Computed values

[LDA] PbZrS2F2 (P4mm): volume = 16.1 Å³ per atom
[PBEsol] KScO2 (R-3m, no. 166), substitutional Hf on the Sc site, dopant: Hf, 14.3%: lattice constant a = 3.204 angstrom, cell length c = 18.18 angstrom, mean dopant–neighbour distance over the 6 closest atoms = 2.113 angstrom, lattice volume change on a per-atom basis = 0.545 %
[PBEsol] AuCu3-type LaTl3(111) surface, 11.1 Å thick film: mean distance to the closest neighbouring atom = 3.320 angstrom, film thickness (nucleus to nucleus) = 8.378 angstrom, minimum distance between any two atoms = 3.284 angstrom
[PBEsol] t-ZrO2: formation energy per atom = -3.53 eV per atom; vs experimental value: ZrO2 (phase not stated): formation enthalpy -1080 kJ/mol (298 K)
[PBEsol] In2AlSb3(11-20) surface (P3m1, no. 156), 4.5 Å thick film: mean distance to the closest neighbouring atom = 2.705 angstrom, film thickness (nucleus to nucleus) = 3.043 angstrom, minimum distance between any two atoms = 2.620 angstrom
[PBEsol] GeSiO4 (C2, no. 5): lattice constant a = 8.913 angstrom, unit-cell parameter b = 5.043 angstrom, cell length c = 8.423 angstrom
[PBE] NiAl5(100) surface (Cmmm, no. 65), 5.9 Å thick film: mean distance to the closest neighbouring atom = 2.657 angstrom, film thickness (nucleus to nucleus) = 4.198 angstrom, minimum distance between any two atoms = 2.472 angstrom
[r2SCAN] hcp Ni(0001) surface (P6_3/mmc, no. 194), 8.0 Å thick film (remark: doubtful: the cells may be in different spin or electronic states, so their differences needn't come from the stated change): electron work function = 5.26 eV; vs experimental value: Ni (phase not stated): work function 5.15 eV (clean surface in vacuum)
[rev-vdW-DF2] Cd7HgSe6Te2 (Amm2, no. 38), substitutional As on the Se site (site 4 of 4), 1/12 substitution: calculated ε(lowest unoccupied) − ε(highest occupied) = 0.000 eV
[LDA] ZrSSe (P3m1), neutral Se vacancy, 27-atom cell: net μ_spin per cell = 0.000 μB, maximum local spin moment = 0.000 μB
[PBE] MnO, film with its surfaces parallel to the (110) planes, thickness ≈ 9 Å, Fe substituted for the outermost Mn: electron work function = 3.76 eV
[HSE06@PBE] HfPtS4 (P2/m, no. 10), isolated sheet, number of layers: 1 (remark: doubtful: the cell's symmetry or starting geometry may have kept it from a lower structure): calculated direct gap E_g,dir = 2.101 eV
[PET-OMAD-S (machine-learned potential)] SnGe2SeTe2 (P3m1, no. 156), substitutional Cl on the Te site (3-fold site), 1/8 substitution: substitutional energy = -0.30 eV
[rev-vdW-DF2] LiZnPSe4 (I-4, no. 82): direction-averaged hole mass m_h (harmonic mean) = 0.685 m0
[PBEsol] TiNbRu4Al2 (R-3m, no. 166), neutral Ru-on-Ti antisite, cell size N_atoms = 32 (remark: doubtful): density of states within about 0.4 eV of the Fermi energy = 0.465 states/eV per atom
[HSE06] MgCd3O4 (Amm2), (010) surface, 12.9 Å film: electron affinity χ = 4.61 eV
[PBEsol] Ni6CuIn3Au2 (Pmm2, no. 25) (remark: doubtful: the cell and its end members may not have kept one structure): ΔE_mix vs. Pmm2 Ni6CuIn5 and Pmm2 Ni6CuAu5 = -4.344 meV/atom
[PBE] SiGe(010) surface (Pmm2, no. 25), H-terminated 13.9 Å slab: IP = 4.50 eV
[r2SCAN] MgCdSnSiO6 (R3, no. 146), substitutional Au on the Mg site, 1/4 substitution: substitutional energy = 8.30 eV
[WC] Ga5P4As (Cm), (010) surface, 7.9 Å film: IP = 5.32 eV
[PBEsol] RhCo2(010) surface (Immm, no. 71), 9.0 Å thick film: net magnetic moment μ = 1.55 μB/atom
[PBE] CdI2-type NiTe2: density of states within about 0.2 eV of the Fermi energy = 0.561 states/eV per atom, ⟨v_F⟩ = 5.624 10⁵ m/s
[rev-vdW-DF2] ε-TaN (P-62m, no. 189): density of states within about 0.4 eV of the Fermi energy = 0.103 states/eV per atom
[PBEsol] In2GaAlO6 (R3), neutral Al vacancy, 40-atom cell: net μ_spin per cell = 3 μB, maximum local spin moment = 0.283 μB
[RPBE] K2Bi2SnS6 (P-31m, no. 162): calculated band gap = 1.20 eV
[PBEsol] MoReS4 (Pmmn, no. 59), isolated sheet, number of layers: 1: electron work function = 4.54 eV
[r²SCAN+D3(BJ)-ATM] NbVO5(010) surface (Cm, no. 8), 5.5 Å thick film: electron affinity χ = 4.74 eV
[r²SCAN+D3(BJ)-ATM+SOC] Mo(110) surface, 8.9 Å thick film: electron work function = 4.67 eV; vs experimental value: work function 4.95 eV ((110) face)
[PBE] GaN(10-10) surface, 8.3 Å thick film: IP = 5.68 eV; vs experimental value: GaN (P63mc): ionisation energy 7.5 eV (p-type; sum of electron affinity and band gap)
[LDA] Na2Au (I4/mcm, no. 140), substitutional W on the Na site, 1/16 substitution: lattice constant a = 6.997 angstrom, cell length c = 5.469 angstrom, mean dopant–neighbour distance over the 15 closest atoms = 3.294 angstrom, lattice volume change on a per-atom basis = -3.705 %
[HSE03] ZnS (P3m1, no. 156), substitutional Cl on the S site (site 8 of 8), dopant: Cl, 12.5% (remark: doubtful): net μ_spin per cell = 0.125 μB, maximum local spin moment = 0.048 μB
[AM05] SnGeO4 (I-4m2), (100) surface, 7.8 Å film (remark: doubtful: it includes the strain energy of another functional's geometry): surface energy σ = 0.74 J m⁻²